Computed values

Ag₂Cr₃Se₄S₂Te (#143) / r²SCAN (remark: doubtful: it includes the strain energy of another functional's geometry) / energy of mixing from Ag2Cr3S6Te and Ag2Cr3Se6Te in the P-62m structure -4.879 meV/atom
LiBeAs(100) slab (#129), 9.4 Å film / GGA-PBE / ionization potential 4.21 eV
Co₃Au (#221) / GGA-PBE / density of states within about 0.4 eV of the Fermi level 1.040 states/eV per atom / spin polarisation near the Fermi level -73.29 % / largest spin moment on one atom 1.736 μB
titanium orthosilicate (#187), Al_Si defect, 1 in 6 / PBE0 / calculated widest gap near the Fermi level 5.147 eV / calculated gap between filled and empty levels 0.832 eV / largest spin moment on one atom 0.173 μB
SiGeCO6 (P2) / GGA-PBEsol (remark: doubtful) / hole mass (harmonic mean over directions) 1.591 m_e
cubic Laves phase HfNi₂, Ir_Ni defect, 1 in 16 / GGA-PBE / lattice constant a 6.954 Å / mean distance from the doped site to its 6 nearest neighbours 2.529 Å / change in volume per atom 1.332 %
Ta2NbC3 (Immm), (001) surface, 14.3 Å film / GGA-PBE / surface energy 3.31 J/m²
Cu2ZnPbS4 (I-4), (100) surface, 11.1 Å film / GGA-PBE / mean distance to the nearest neighbour 2.290 Å / distance between the film's outermost nuclei 11.05 Å / shortest distance between two atoms 2.124 Å
HgZnSeTe (#160) / HSE06 / calculated smallest direct gap 0.644 eV
Ta2Mo2O11 (R-3m) / LDA / volume 14.7 Å³ per atom
ordered PbS₀.₅Se₀.₅(11-20) slab (#166), 8.5 Å film / LDA / electron affinity 3.83 eV
In₅Al₃P₂Sb₆ (#6), neutral Fᵢ defect, 32-atom cell / GGA-PBEsol / largest shift of a host atom 0.197 Å
lithium gallium telluride(11-20) slab (#160), 6.6 Å film / GGA-PBE / electron affinity 4.30 eV
CsRbBi₂F₈ (#10) / SevenNet-0 (machine-learned potential) / bulk modulus 40 GPa
niobium phosphide (#109) / r²SCAN / lattice constant a 3.336 Å / lattice constant c 11.45 Å [experiment: a = 3.331, c = 11.365 Å]
PtMo3Se8 (Pmm2), neutral Se vacancy (site 1 of 4), 24-atom cell / LDA / density of states within about 0.4 eV of the Fermi level 0.299 states/eV per atom